DFT results

| formula | symmetry | case | functional | atomic volume [A^3/atom] | expt. |
|---|---|---|---|---|---|
| BAs | P-6m2 | - | rev-vdW-DF2 | 18 | BAs (F-43m): volume 13.63 Å³/atom (diffraction) |
| SnGe4STe4 | R3m | +0.75% biaxial strain in the (11-20) plane | rev-vdW-DF2 | 27 | - |
| HfTi2VS8 | Pmmm | - | SevenNet-0 (machine-learned potential) | 20 | - |
| CaCr6O12Sr2 | P-6 | - | PBE+U | 11 | - |
| P4Si3 | Fd-3m | - | MACE-MPA-0 (machine-learned potential) | 17 | - |
| BaCuF4 | Cmc21 | -3% strain applied along the [001] axis | GGA-PBEsol | 14 | unstrained BaCuF4 (Cmc21): volume 14.46 Å³/atom (diffraction) |
| trigonal Se | - | +2% strain applied along the [11-20] axis | r2SCAN+D3(BJ) | 27 | unstrained Se (P3121): volume 27.26 Å³/atom (diffraction) |
| ordered W0.5Mo0.5 | R-3m | - | r2SCAN meta-GGA | 16 | - |
| ordered In0.5Al1.5O3 | Cm | - | SevenNet-0 (machine-learned potential) | 11 | - |
| FeHSe2 | Cmcm | - | PET-OMat-S (machine-learned potential) | 17 | - |
| β-Sn | I41/amd | at 3 GPa | GFN1-xTB (tight binding) | 22 | Sn (I41/amd) at ambient pressure: volume 27.06 Å³/atom (298 K, diffraction) |
| N2TaW | Pmm2 | under biaxial strain of -0.5% in the (010) plane | GGA-PBEsol | 10 | - |